First-principles data

formula; space group; system; functional; remark; result; measured
anti-Ruddlesden–Popper Ca4As2O; I4/mmm; -; B3LYP; -; computed E_gap 2.4 eV; -
cubic NaAg2AlF6; Fm-3m; -; PET-MAD-S 1.6 (machine-learned potential); -; "Voigt–Reuss–Hill shear modulus 26.53 GPa; E_VRH 70.64 GPa; single-crystal elastic constant C11 130.5 GPa; single-crystal elastic constant C12 39.38 GPa; single-crystal elastic constant C44 18.18 GPa; ν (Hill average) 0.331"; -
alpha-germanium(II) selenide; Pnma; +1.5% [010] uniaxial strain, lateral dimensions fixed; DD-RSH-CAM; -; computed minimum direct energy gap 1.475 eV; unstrained GeSe (Pnma): smallest direct gap 1.15 eV (single crystal, room-temperature absorption)
rhombohedral Cd2Pb3S3Se2; R-3m; -; PET-OMat-S (machine-learned potential); -; "Voigt–Reuss–Hill shear modulus 20.05 GPa; E_VRH 53.66 GPa; single-crystal elastic constant C11 78.63 GPa; single-crystal elastic constant C12 43.21 GPa; single-crystal elastic constant C13 43.36 GPa; single-crystal elastic constant C33 81.19 GPa"; -
TaFeAs; P-62m; -; GGA-PBEsol; -; net magnetization 0.2 μB/atom; -
cubic ordered InAs0.5Sb0.5; F-43m; -; PET-OMat-S (machine-learned potential); -; ΔE relative to the R3m configuration 0.040 meV atom⁻¹; -
rhombohedral La6WO12; R-3; -; HSE; -; atomic volume 16 Å3/atom; -
tetragonal HfCoPdIn; P4/nmm; -; BEEF-vdW; doubtful; "electronic DOS in a window of about ±0.4 eV centered on the Fermi energy 0.570 states/eV per atom; spin polarisation in the vicinity of the Fermi level 4.80 %; maximum local spin moment 0.782 μB"; -